Calculated properties

SrCa3Ru2Ga2 (#8)
functional: SOGGA11
average DOS within approximately ±0.4 eV of the Fermi level: 0.676 states/eV per atom

orthorhombic LaTiO3 (#62), Cl_O (4-fold site), 1-in-24 replacement
functional: r²SCAN+D3(BJ)-ATM
remark: doubtful: it includes the strain energy of another functional's geometry
substitution energy: 5.19 eV

Bi4Ta2O11 (#2), Ru_Ta (site 2 of 2), 1-in-4 replacement
functional: r²SCAN+D3(BJ)
total magnetization of the cell: 3 Bohr magnetons
largest local magnetic moment (spin contribution): 1.679 Bohr magnetons

Y2Pd6B (Fm-3m), neutral Y vacancy, 36-atom cell
functional: r2SCAN
mean radial displacement of the defect's first coordination shell (positive outward): -0.037 Å
maximum change in position of a host atom: 0.045 Å

K3InBr4(100) slab (#139), slab thickness = 6.5 Å
functional: HSE03
remark: doubtful: it includes the strain energy of another functional's geometry
specific surface energy: 0.09 J m-2

scheelite-type YVO4, Ge_V, with 25% germanium
functional: HISS
total magnetization of the cell: 1 Bohr magnetons

VPt3S2Se6, two-dimensional crystal
functional: HSE06
ionization energy: 5.94 eV

Ca2In3 (#43)
functional: MACE-MPA-0 (machine-learned potential)
lowest ω_opt(Γ) (< 0 if imaginary): 44.01 1/cm

CdTiTeO6 (#149)
functional: PBEsol
G_VRH: 47.01 GPa
E_VRH: 125.1 GPa
elastic constant C11: 255.2 GPa
elastic constant C12: 137.8 GPa
elastic constant C13: 70.58 GPa

Sc5Al3 (I4/mmm)
functional: PET-OMat-S (machine-learned potential)
B0: 65 GPa

TaTi3Pt2Al6 (#156)
functional: PBEsol
average DOS within approximately ±0.4 eV of the Fermi level: 0.830 states/eV per atom
spin polarization near the Fermi level: -1.36 %
largest local magnetic moment (spin contribution): 0.104 Bohr magnetons
mixing enthalpy with respect to P63/mmc Ta2PtAl3 and P63/mmc Ti2PtAl3: 9.127 meV atom⁻¹

LaCu2P2 (P4/nmm), (100) surface, 4.2 Å film
functional: PBEsol
average DOS within approximately ±0.2 eV of the Fermi level: 0.449 states/eV per atom

BaSr3SnS5 (#8)
functional: LDA
remark: doubtful: the cell and its end members may not have kept one structure
mixing enthalpy with respect to I4/m Sr4SnS5 and I4/m Ba4SnS5: 10.10 meV atom⁻¹

La2Pd3RuGe4 (#115), neutral Ru_Pd (5-fold site), relative to the pure elements, supercell of 30 atoms
functional: optB88-vdW
remark: doubtful: it includes the strain energy of another functional's geometry
E_f: 0.81 eV

IrCo7 (Fm-3m), neutral Co vacancy (next to 12 Co), 32-atom cell
functional: PBEsol+DMFT
highest long-lived on-site d-electron moment in the paramagnetic (PM) phase: 1.093 Bohr magnetons
largest instantaneous d-electron local moment: 1.736 Bohr magnetons

CaMg2Cu2 (#139), neutral Cu_i, 25-atom host supercell
functional: r²SCAN+D3(BJ)
average DOS within approximately ±0.4 eV of the Fermi level: 0.437 states/eV per atom

Ba2ZnGa4Ge3 (#115)
functional: r2SCAN
average DOS within approximately ±0.4 eV of the Fermi level: 0.266 states/eV per atom

Ca2Ni4AlSi3 (#115), neutral H_i, 30-atom host supercell
functional: r2SCAN
average DOS within approximately ±0.4 eV of the Fermi level: 0.556 states/eV per atom

In2GaAs2Sb (#25), Sn_Ga (next to 4 As), 1-in-4 replacement
functional: mBEEF
remark: doubtful: it includes the strain energy of another functional's geometry
substitution energy: 0.87 eV

SnPtS2Se2 (#8)
functional: r²SCAN+D3(BJ)-ATM+SOC
directional harmonic mean hole mass ⟨1/mh*⟩⁻¹: 0.493 m_0

Sn2HfSiO6 (#146), two-dimensional crystal, 4 layers thick
functional: r²SCAN+rVV10
remark: doubtful
ionization energy: 4.66 eV

La2Cl5At (#6), neutral Vac_At, 32-atom host supercell
functional: r²SCAN+D3(BJ)-ATM
calculated widest gap in the density of states around EF: 2.741 eV
calculated energy gap between occupied and unoccupied states: 0.320 eV

AcTlSe2 (R-3m), (11-20) surface, 6.8 Å film
functional: HSE06
mean nearest-neighbor separation: 3.066 Å
film thickness (nucleus to nucleus): 4.413 Å
closest atom–atom distance: 2.954 Å

Cu5Al2 (R-3m)
functional: MACE-MPA-0 (machine-learned potential)
G_VRH: 45.02 GPa
E_VRH: 119.5 GPa
elastic constant C11: 177.6 GPa
elastic constant C12: 81.18 GPa
elastic constant C13: 72.74 GPa
elastic constant C33: 232.8 GPa

SrLa7 (Immm), (100) surface, 9.2 Å film
functional: PBEsol
average DOS within approximately ±0.2 eV of the Fermi level: 1.724 states/eV per atom

CuNiSbS3(010) slab (#19), slab thickness = 7.4 Å
functional: r²SCAN+SOC
remark: doubtful: it includes the strain energy of another functional's geometry
specific surface energy: 0.64 J m-2

BaPbHf2O6 (#25), N_O (site 4 of 4), with 16.7% nitrogen
functional: r2SCAN
remark: doubtful
largest local magnetic moment (spin contribution): 0.568 Bohr magnetons

Ag3Zn3In (#176)
functional: r2SCAN
atomic volume: 16.6 Å3/atom

PdPt23Te12 (Cm)
functional: HSE06
average DOS within approximately ±0.4 eV of the Fermi level: 0.371 states/eV per atom

Ga6AlAs6Sb (#160), neutral Ga_As (site 1 of 6), 42-atom host supercell
functional: r2SCAN
mean radial displacement of the defect's first coordination shell (positive outward): -0.030 Å
maximum change in position of a host atom: 0.059 Å

scheelite-type ZrSiO4, Ir_Si, with 25% iridium
functional: HSE06
calculated energy gap between occupied and unoccupied states: 1.756 eV
total magnetization of the cell: 1 Bohr magnetons
largest local magnetic moment (spin contribution): 0.696 Bohr magnetons

CaC2N2S2 (#15)
functional: r2SCAN
unit cell dimension a: 9.757 Å
cell parameter along the b axis: 6.402 Å
c lattice constant: 7.763 Å
angle β between the conventional lattice vectors a and c: 90.33 °
experimental value: a = 9.617, b = 6.424, c = 7.872 Å (single crystal, single-crystal diffraction, on the paper's own axes)